Calculated properties

Experimentally, InCuSe2 (I-42d) has a shear modulus of 21.81 GPa (polycrystal, 295 K, from pulse-echo speeds of sound). Experimentally, InCuSe2 (chalcopyrite, I-42d) has a Young's modulus of 68.8 GPa (ultrasound). We ran PET-MAD-S 1.6 (machine-learned potential) on InCuSe2 [R-3m] and found that its shear modulus (VRH average) is 11.86 GPa, its modulus of elasticity (Hill average) is 33.04 GPa, its elastic stiffness coefficient c11 is 64.43 GPa, its elastic stiffness coefficient c12 is 28.17 GPa, its elastic stiffness coefficient c13 is 37.86 GPa and its elastic stiffness coefficient c33 is 180.1 GPa. We ran N12 on Hg3In3As2PSe3 [Cm] and found that its highest Γ-point phonon frequency of the simulation cell is 312.3 cm⁻¹ and its ΔE_mix vs. R3m HgInAsSe and R3m HgInPSe is 0.425 meV per atom. We ran HSE06 on SrRhSb [P63/mmc] and found that its computed band gap is 0.00 eV. We ran r2SCAN on ordered Hg0.2Cd0.8Se0.2Te0.8 [R3m, rhombohedral] (-0.75% biaxial strain in the (0001) plane) and found that its perpendicular strain ε⊥ along the (0001) normal is 0.624 %. When K2ThBr6 [P-31m] (+2% uniaxial strain along [11-20], other dimensions held) is calculated with HSE06+D3(BJ), the frequency of the lowest Γ-point optical mode (negative values denote imaginary frequencies) is -25.99 cm⁻¹. When Rh3P3I5Cl [P31m, trigonal] is calculated with MACE-MPA-0+D3(BJ) (machine-learned potential), the E_form is -0.59 eV/atom. We ran r2SCAN on HfTi2GeO8 [Pmmm, orthorhombic] and found that its computed lowest direct band-gap energy E_dir is 1.788 eV. We ran LC-ωPBE on ZnTl2Se4 [I-42m, tetragonal] and found that its computed band gap is 4.87 eV.